DFT results

r²SCAN with spin–orbit coupling run on Cs2HgH2Br6 (C2/m) finished: band gap Eg including spin-orbit coupling (r2SCAN) = 2.00 eV
r²SCAN with spin–orbit coupling run on CsAtO3 (R3m) finished: band gap Eg including spin-orbit coupling (r2SCAN) = 1.75 eV
r²SCAN with spin–orbit coupling run on Ac(OH)2Cl (Pnma) finished: band gap Eg including spin-orbit coupling (r2SCAN) = 5.52 eV
r²SCAN with spin–orbit coupling run on MgGa2Te2Se2 (P1) finished: band gap Eg including spin-orbit coupling (r2SCAN) = 1.99 eV
r²SCAN with spin–orbit coupling run on SbPS4 (C2221) finished: band gap Eg including spin-orbit coupling (r2SCAN) = 1.98 eV
r²SCAN with spin–orbit coupling run on GeCl2 (C2/c) finished: band gap Eg including spin-orbit coupling (r2SCAN) = 2.44 eV
r²SCAN with spin–orbit coupling run on Rb6AuBr2Cl3 (C2/m) finished: band gap Eg including spin-orbit coupling (r2SCAN) = 3.74 eV
r²SCAN with spin–orbit coupling run on Cu2CdGeTe2S2 (Fmm2) finished: band gap Eg including spin-orbit coupling (r2SCAN) = 0.19 eV
r²SCAN with spin–orbit coupling run on K2RhBr5 (Cmcm) finished: band gap Eg including spin-orbit coupling (r2SCAN) = 0.88 eV
r²SCAN with spin–orbit coupling run on Fr2ZrBr6 (Fm-3m) finished: band gap Eg including spin-orbit coupling (r2SCAN) = 3.06 eV
r²SCAN with spin–orbit coupling run on KDA (KH2AsO4) (I-42d) finished: band gap Eg including spin-orbit coupling (r2SCAN) = 5.12 eV
r²SCAN with spin–orbit coupling run on AgSnSbSe3 (P21/m) finished: band gap Eg including spin-orbit coupling (r2SCAN) = 0.66 eV
r²SCAN with spin–orbit coupling run on CaSc2Te4 (P2/m) finished: band gap Eg including spin-orbit coupling (r2SCAN) = 0.19 eV
r²SCAN with spin–orbit coupling run on HfNI (Pmmn) finished: band gap Eg including spin-orbit coupling (r2SCAN) = 1.98 eV
r²SCAN with spin–orbit coupling run on C12H5Cl2N5O7 (P-1) finished: band gap Eg including spin-orbit coupling (r2SCAN) = 2.29 eV
r²SCAN with spin–orbit coupling run on zircon-type ScVO4 (I41/amd) finished: band gap Eg including spin-orbit coupling (r2SCAN) = 3.02 eV [measured: optical gap 3.49 eV (77 K, lowest band of the luminescence excitation spectrum)]
r²SCAN with spin–orbit coupling run on NaCdF3 (R3c) finished: band gap Eg including spin-orbit coupling (r2SCAN) = 4.20 eV
r²SCAN with spin–orbit coupling run on celestine (SrSO4) finished: band gap Eg including spin-orbit coupling (r2SCAN) = 6.98 eV
r²SCAN with spin–orbit coupling run on Fr2NaAl3F12 (R-3m) finished: band gap Eg including spin-orbit coupling (r2SCAN) = 7.76 eV
r²SCAN with spin–orbit coupling run on Rb2NbO2F3 (Pnma) finished: band gap Eg including spin-orbit coupling (r2SCAN) = 3.63 eV
r²SCAN with spin–orbit coupling run on C7H12AgBrN2O7S (P-1) finished: band gap Eg including spin-orbit coupling (r2SCAN) = 2.56 eV
r²SCAN with spin–orbit coupling run on Li2ZnSiSe4 (Pc) finished: band gap Eg including spin-orbit coupling (r2SCAN) = 3.14 eV
r²SCAN with spin–orbit coupling run on C5H3AgO3 (P21/c) finished: band gap Eg including spin-orbit coupling (r2SCAN) = 2.69 eV
r²SCAN with spin–orbit coupling run on Tl2CuI3 (Pnnm) finished: band gap Eg including spin-orbit coupling (r2SCAN) = 1.51 eV